DFT results

Calculations on Hf3ZrNb2N6 [P-3m1] with WC yield a density of states within about 0.4 eV of the Fermi energy of 0.341 states/eV per atom.
With GGA-PBE, we obtain for Te3MoO12 [R-3] (-0.5% biaxial strain in the (0001) plane) a strain energy per atom of 0.507 meV/atom and a ⟨σ_∥⟩ (tension positive) of -0.992 GPa.
Calculations on Ca4As2S [P3m1] with SevenNet-0 (machine-learned potential) (remark: without LO-TO splitting) yield a highest optical phonon frequency at Γ of 287 cm-1.
With GGA-PBEsol, we obtain for La3GeI5 [P-1] a D_calc of 5.308 g/cm^3, a mean nearest-neighbor separation of 3.014 Å, a lattice parameter along the a axis of 8.454 Å, a cell parameter along the b axis of 9.793 Å, a c lattice constant of 9.904 Å and a mean distance between the Ge site and its first-shell neighbors of 2.316 Å.
Calculations on SnGe2SiO8 [Imm2] (at 4 GPa) with DFT-LDA yield a directional harmonic mean hole mass ⟨1/m_h*⟩⁻¹ of 1.261 m_e.
With GGA-PBEsol, we obtain for AgAlO2 (silver aluminium oxide) [P63/mmc] (+1.5% biaxial strain in the (0001) plane, other dimensions held) a strain energy per atom of 5.303 meV/atom and a ⟨σ_∥⟩ (tension positive) of 5.398 GPa.
With B3LYP, we obtain for MgTiO3 (magnesium titanium trioxide) [R3m] a calculated smallest direct gap of 5.103 eV. Experiment gives MgTiO3 (geikielite, R-3) a band gap of 3.7 eV.
Calculations on Ca3Ag3PBi2 [P-6] with PET-OMat-S (machine-learned potential) yield a compression modulus of 49 GPa.
With optB88-vdW, we obtain for ZnGeO2 [C2/m] (at 1.5 GPa) an atomic volume of 12.2 Å³ per atom.
With rigid-ion Morse (force field), we obtain for ordered Ge0.5Si0.5O2 [P-3m1] an atomic volume of 18.9 Å³ per atom.
With RPBE, we obtain for IrPdNi2Si4 [Pm] a heat of formation of -0.52 eV per atom.
With GGA-PBE, we obtain for a two-dimensional (2D) nanosheet of GeSe (germanium(II) selenide) (+2.25% uniaxial strain along a shortest lattice vector) an ionization energy of 4.63 eV.
Calculations on B2 TiRu [Pm-3m] (+1.2% biaxial strain in the (111) plane) with GGA-PBE yield a calculated band-gap energy of 0.00 eV. In experiments on unstrained TiRu (B2, Pm-3m), the band gap is 0 eV (a metal, no gap).
Calculations on ordered Hf0.25Zr0.75O2 [P-42m] with GW (G0W0@PBEsol) yield a calculated smallest direct gap of 5.923 eV.
With PBE0@PBE, we obtain for ordered W0.5Mo0.5O3 [P4mm] (at 1.5 GPa) a calculated band-gap energy of 2.42 eV.
With GGA-PBEsol, we obtain for KLuS2 (potassium lutetium sulfide) [R-3m] (remark: without LO-TO splitting) a highest optical phonon frequency at Γ of 283 cm-1. In experiments on KLuS2 (R-3m), the highest zone-centre phonon is 287 cm⁻¹ (single crystal, 300 K, Raman).
Calculations on ZrRuN2 [R-3m] (+3% uniaxial strain along [11-20]) with HSE06@PBE yield a calculated smallest direct gap of 1.904 eV.
With CHGNet 0.3.0 (machine-learned potential), we obtain for Sc2RuFeO6 [R3] (remark: without LO-TO splitting) a highest optical phonon frequency at Γ of 482 cm-1.
Calculations on FePd4 [R-3m] (on the lattice of FeCu4) with optB88-vdW yield a calculated band-gap energy of 0.00 eV.
Calculations on a two-dimensional (2D) nanosheet of ordered GaTe0.5Se0.5 with PET-OMat-S (machine-learned potential) yield a lowest ω_opt(Γ) (< 0 if imaginary) of 47.63 cm-1.
With GGA-PBEsol, we obtain for YSc2Ga3N6 [P3m1] (at 3 GPa) a volume strain ε_V of -1.405 %.
With r²SCAN, we obtain for NbWSi2 [Pmmm] (at 3 GPa) a lattice parameter along the a axis of 3.366 Å, a cell parameter along the b axis of 3.846 Å, a c lattice constant of 4.549 Å, a D_calc of 9.388 g/cm^3, a mean nearest-neighbor separation of 2.555 Å and an average distance from the Nb site to its 12 nearest neighbors of 2.788 Å.
Calculations on EuCrC3 [Pmma] with PBE+U yield a heat of formation of 0.19 eV per atom.
With PET-MAD-S 1.6 (machine-learned potential), we obtain for ordered AlP0.8Sb0.2 [Imm2] a heat of formation of -0.60 eV per atom.
Calculations on MgRuO3 [Pnma] with MACE-MPA-0 (machine-learned potential) yield a Θ_D (elastic) of 493.3 K.
Calculations on Te (tellurium) [Pmc21] with GGA-PBEsol (remark: doubtful) yield a density of states within about 0.2 eV of the Fermi energy of 0.545 states/eV per atom and a ⟨v_F⟩ of 12.12 10⁵ m/s.
Calculations on C15 NbCr2 with GGA-PBE yield an atomic volume of 13.9 Å³ per atom. In the lab, it shows a volume of 14.13 Å³/atom (diffraction).
Calculations on RhCo3 [R-3m] with PET-OMat-S (machine-learned potential) yield a compression modulus of 187 GPa.
Calculations on K2NiO2 [I4/mmm] with MACE-MPA-0 (machine-learned potential) yield a C44 of 18.33 GPa, a Voigt-Reuss-Hill Poisson ratio ν_VRH of 0.264, a polycrystalline P-wave velocity of 4.965 km/s, a polycrystalline shear wave velocity of 2.812 km/s and a Θ_D (elastic) of 335.8 K.
Calculations on YCuSe2 [P21/c] (+3% biaxial strain in the (100) plane) with GGA-PBEsol yield a directional harmonic mean hole mass ⟨1/m_h*⟩⁻¹ of 0.284 m_e, a strain energy per atom of 13.42 meV/atom and a ⟨σ_∥⟩ (tension positive) of 3.348 GPa.
With LAK, we obtain for Nb3WO8 [P2/m] (at 20 GPa) a calculated band-gap energy of 0.00 eV.
With PET-OMat-S (machine-learned potential), we obtain for TlSbTe2 [R-3m] a C44 of 19.44 GPa, a Voigt-Reuss-Hill Poisson ratio ν_VRH of 0.299, a polycrystalline P-wave velocity of 2.561 km/s, a polycrystalline shear wave velocity of 1.371 km/s and a Θ_D (elastic) of 139.4 K.